With PET-OMat-S (machine-learned potential), we obtain for BaCd2Sb2 (P-3m1) a volume of 33.7 Å³ per atom. With GGA-PBE, we obtain for rock-salt NaF (Fm-3m) a volume of 12.9 Å³ per atom. Measurements on NaF (Fm-3m) find a volume of 12.44 Å³/atom (303 K, diffraction).